First-principles data

1. MgZnSnGeO6 in R3, under 4 GPa: MACE-MPA-0+D3(BJ) (machine-learned potential) volume 10.5 Å³ per atom
2. Al4Sb3P in P-43m, chemically ordered, P-42m: HSE06@PBE calculated band gap 1.44 eV
3. GaS, sheet: DFT (PBE) electron affinity 3.86 eV
4. Sr2CdMoS6 in I4/m: DFT (PBEsol) net magnetic moment 0.06 μB per atom
5. SnGe3Si2N8 in Pm, +1.5% isotropic strain within the (001) plane: PBE+D3(BJ) hole mass (harmonic mean over directions) 1.845 m_e, energy relative to the unstrained cell 4.410 meV/atom, mean in-plane stress, positive in tension 3.733 GPa
6. orthorhombic barium dibromide in Pnma, under 2 GPa: DFT (PBEsol) volume 30.8 Å³ per atom [experiment: BaBr2 (Pnma) at ambient pressure: volume 33.90 Å³/atom (diffraction)]
7. body-centered cubic elemental lithium: DFT (PBE) density of states within about 0.2 eV of the Fermi level 0.481 states/eV per atom, mean Fermi velocity 8.380 10⁵ m/s, Drude plasma energy (mean over directions) 6.707 eV, resistivity times mean free path, ρλ (mean over directions) 9.462 10⁻¹⁶ Ω m² [experiment: plasma energy 6.4 eV (Drude fit to optical data)]
8. Pd2Ni2SiGe3 in Pm: AM05 (remark: doubtful: it includes the strain energy of another functional's geometry) formation energy -0.47 eV per atom
9. CdZnSb4 in F222: DFT (PBE) shear modulus (Hill average) 16.08 GPa, Young's modulus (Hill average) 41.13 GPa, Poisson's ratio (Hill average) 0.279, longitudinal speed of sound in a polycrystal 2.954 km/s, transverse speed of sound in a polycrystal 1.636 km/s, elastic Debye temperature 173.4 K
10. Mg2Cd6S3Se5 in Cm, -1% isotropic strain within the (001) plane: r2SCAN meta-GGA longest distance from S to its first shell of neighbours 2.571 Å, strain normal to the (001) plane 1.149 %
11. Bi2Te3 (dibismuth tritelluride), nanosheet, biaxially strained in plane by +1%: HSE03 calculated smallest direct gap 1.649 eV
12. GeSi5N8 in Pm, -2.4% isotropic strain within the (100) plane: DFT (PBEsol) lowest optical phonon at the zone centre (negative if imaginary) 146.6 cm⁻¹, mean electronic relative permittivity 4.406, long-wavelength refractive index (mean over directions) 2.099
13. In2GaAlO6 in R3, at 2.5 GPa: MACE-MPA-0+D3(BJ) (machine-learned potential) volume 10.6 Å³ per atom
14. Mg4TiN4 in P-43m: DFT (PBE) mean electron effective mass 2.80 electron masses
15. CSi11 in R3: DFT-LDA density 2.518 g/cm³, mean distance to the nearest neighbour 2.144 Å, lattice constant a 6.347 Å, lattice constant c 18.20 Å, mean distance from the C site to its 4 nearest neighbours 1.952 Å
16. MgLaYO4 in I4mm, at 2 GPa: r2SCAN meta-GGA volume 12.6 Å³ per atom
17. TeMoO6 in P21/m, on the lattice of WMoO6: rVV10 (remark: doubtful) density of states within about 0.4 eV of the Fermi level 0.183 states/eV per atom
18. GaAlSb2 in R3m: SevenNet-0 (machine-learned potential) volume 30.2 Å³ per atom
19. cementite-type tricobalt carbide: MACE-MPA-0 (machine-learned potential) volume 8.9 Å³ per atom
20. MgZn3S4 in P3m1: DFT (PBEsol) volume 20.0 Å³ per atom
21. Zr3Ti3Hg2 in R32: PET-OMat-S (machine-learned potential) (remark: without LO-TO splitting) highest zone-center phonon frequency 267 cm⁻¹
22. Sb2PCl2I, nanosheet: r2SCAN meta-GGA electron affinity 3.97 eV
23. W3MoS8 in Imm2: PBE+D3(BJ) longest distance from Mo to its first shell of neighbours 2.406 Å
24. YScAlN3 in P3m1: DFT (PBEsol) (remark: doubtful: the gap is so narrow that the bands may be inverted) mean electron effective mass 0.26 electron masses